Simulation summary

formula, symmetry, method, result, expt.
TlCu₂MnS₄, I4̄2m, r²SCAN, normalized first moment of the occupied Mn 3d projected density of states about E_F -3.01 eV; S 3p orbital occupancy per atom 4.8; normalized first moment of the occupied S 3p projected density of states about E_F -3.60 eV, -
CsVF₄, P2/c, r2SCAN+U, atomic volume 16.6 Å³ per atom, -
La₄SnSe₂S, Imma, r2SCAN+rVV10, real relative permittivity (n² − k²) at 633 nm 3.1; ε_2 at 633 nm 8.2, -
Y₆RuTe₂, P6̄2m, r2SCAN+rVV10, average imaginary part of the interband relative permittivity (800–2500 nm) 36, -
CsAu(SO₄)₂, P2₁/c, r²SCAN, valence-band separation E_v1 − E_v2 0.00 eV, -
Ca₂Ag₉Sn, R3̄m, r²SCAN, average QTAIM atomic volume of Ca 14.9 Å^3; average QTAIM atomic volume of Ag 21.2 Å^3; average QTAIM atomic volume of Sn 30.0 Å^3, -
FeIn(BO3)2, R-3, r2SCAN+U, electron mass m* in the basal (ab) plane 25 m_e; electron mass parallel to the c-axis 18 m_e, -
Ba₃Zn₂(BO₃)₃F, Pnma, r²SCAN, energy above the hull (EAH) 10 meV atom⁻¹; cohesive energy 5.77 eV per atom; ρ_calc 4.86 g/cm^3, -
Cs3Zn(NO3)I4, Pnma, r2SCAN+rVV10, average net Bader charge per Cs atom 0.85 e; average net Bader charge per Zn atom 0.81 e; average net Bader charge per N atom 0.88 e; average net Bader charge per I atom -0.61 e; average net Bader charge per O atom -0.60 e, -
gadolinium scandate (GdScO₃), P6₃/mmc, r2SCAN shifted to the HSE06 gap, n(0) 1.96; electronic part of the relative permittivity (ε_el) 3.83; refractive index n (λ = 589 nm) 1.99; long-wavelength birefringence 0.002; double refraction for 589 nm light 0.000; Abbe coefficient 42, "GdScO3 (Pnma): refractive index 2.17 (film, ellipsometry at 400 nm)"
ZrCr3Ge2, P63/mmc, r²SCAN, shortest Cr–Ge bond length 2.49 angstrom; distance between nearest chromium atoms 2.54 angstrom; shortest Zr–Ge bond length 2.83 angstrom, -
MgNb2S4, Pnnm, r²SCAN, C44 47.6 GPa; C55 72.9 GPa; C66 54.0 GPa, -
LiBi₂MnO₆, R3, r2SCAN+U, net magnetization 0.00 μB per atom, -
Ir₂AlB₂, I4/mmm, r²SCAN, real relative permittivity (n² − k²) at 633 nm 5.6; ε_2 at 633 nm 4.3, -
Ca₂Rh₃PdSn₄, P4̄m2, r²SCAN, Sn 5p orbital occupancy per atom 2.8; normalized first moment of the occupied Sn 5p projected density of states about E_F -3.14 eV, -
La₂Ru₃Si₅, Ibam, r²SCAN, interband part of Im ε(ω) at a photon energy of 3 eV 13; interband part of Im ε(ω) at a photon energy of 5 eV 11, -
CaMn₅Cl₁₂, C2/m, r2SCAN+U+rVV10, Mn 3d orbital occupancy per atom 5.2; centroid of the occupied Mn 3d PDOS (E_VBM = 0) -2.78 eV; Cl 3p orbital occupancy per atom 5.6; centroid of the occupied Cl 3p PDOS (E_VBM = 0) -2.48 eV, -
Y3Ir2Si4, C2/m, r²SCAN, DOS(E_F) 0.55 per eV per atom, -
Nb4W3Rh, Pmmm, r²SCAN, Drude plasma energy ħΩ_p 4.99 eV; rms electron group velocity at E_F 4.94 ×10⁵ m/s; resistivity–mean free path product (ρλ) 11.1 ×10⁻¹⁶ Ω m²; minimum plasma frequency 4.79 eV; maximum plasma frequency 5.32 eV; electrical resistivity times electron mean free path (ρ·λ) for transport along the best axis 10.0 ×10⁻¹⁶ Ω m², -
TaAuAl₂, P4/mmm, r²SCAN, atomic volume 16.0 Å³ per atom, -
HfCuAl, P6̄m2, r²SCAN, DOS(E_F) 0.47 per eV per atom, -
Sc₂TiZnC, P4/mmm, r²SCAN, interband part of Im ε(ω) at a photon energy of 0.5 eV 36; interband part of Im ε(ω) at a photon energy of 0.75 eV 24; interband part of Im ε(ω) at a photon energy of 1 eV 19; interband part of Im ε(ω) at a photon energy of 1.25 eV 15; interband part of Im ε(ω) at a photon energy of 1.5 eV 18; interband part of Im ε(ω) at a photon energy of 2 eV 16, -
Cu₁₅AuAl₄, P4/mmm, r²SCAN, unscreened intraband plasma energy 7.71 eV; minimum unscreened ħω_p over polarizations 7.35 eV; lowest plasmon energy 12.49 eV; negative of the ratio of the real to the imaginary part of the permittivity at 633 nm 3.0; total solar absorptance of an opaque surface 21 %; T_lum (film thickness 10 nm) 49 %, -
Hf2CoRh, P4/mmm, r²SCAN, average net Bader charge per Hf atom 1.49 e; average net Bader charge per Co atom -1.11 e; average net Bader charge per Rh atom -1.87 e, -